First-principles data

HfGeSn4N8 in Pm by SCAN => electron effective mass m* 0.19 mₑ
HfZrO4 (hafnium zirconium oxide) in Pmmn, (100) facet, 7.1-Å-thick slab by DFT (LDA) => average nearest-neighbor distance ⟨dNN⟩ 1.997 Å, film thickness (nucleus to nucleus) 5.669 Å, shortest interatomic distance 1.970 Å
ZrSi2 (zirconium silicide) in Fddd, (001) facet, 4.5-Å-thick slab by RPBE (remark: doubtful) => mean density of states in a window of roughly ±0.2 eV centred on EF 0.808 states/eV per atom
SnGe in P3m1, Bi substituting for Ge (next to 4 Ge), 1 in 12 by DFT (PBE) => mean density of states in a window of roughly ±0.4 eV centred on EF 0.190 states/eV per atom
Ir-Al compound Ir2Al9 in P2_1/c, (001) facet, 13.1-Å-thick slab by PET-OMat-S (machine-learned potential) => surface formation energy 1.61 J/m^2
HfMoN2 (hafnium molybdenum nitride) in P-6m2, (11-20) facet, 7.4-Å-thick slab by DFT (PBE) => work function 3.98 eV
C in Fmmm, sheet, 1 layer by SevenNet-l3i5 (machine-learned potential) (remark: doubtful: it includes the strain energy of another functional's geometry) => cleaving energy -0.06 J/m^2
B1 ScN, N-site S, 1 of 16 replaced by DFT (LDA) => mean density of states in a window of roughly ±0.4 eV centred on EF 0.073 states/eV per atom
AlNbN2Br2 in Pm, freestanding sheet, layer count 2 by DFT (LDA) (remark: doubtful) => conduction band minimum below the vacuum level 4.86 eV
SnPbSTe in Cm, (010) facet, 6.6-Å-thick slab by hybrid DFT (HSE06) => calculated band-gap energy 0.80 eV
NaTl-type LiCd, (111) facet, 7.6-Å-thick slab by DFT (PBEsol) => mean density of states in a window of roughly ±0.2 eV centred on EF 0.408 states/eV per atom
SiGe in P2/m, C substituting for Ge (next to 1 Ge and 3 Si), 1 in 12 by DFT (r2SCAN) (remark: doubtful: it includes the strain energy of another functional's geometry) => substitution energy E_sub 1.90 eV
Mn-Cr-Ga compound MnCrGa2 in Fm-3m by PET-OMat-S (machine-learned potential) => formation energy per atom -0.01 eV per atom
Ti-Ga-Al compound TiGaAl in I4_1md, neutral vacancy on the Ti sublattice (next to 6 Al, 4 Ga and 2 Ti), 24-atom supercell, referenced to the pure elements by MACE-MPA-0 (machine-learned potential) => formation energy E_f 1.75 eV
zinc-blende AlAs in F-43m by PET-OMat-S (machine-learned potential) => V/N 23.6 Å³ per atom; vs experiment: volume 22.67 Å³/atom (diffraction)
MgSnP2 in I-42d, (110) surface, 8.4 Å film by DFT (PBEsol) => E_vac − E_VBM 5.30 eV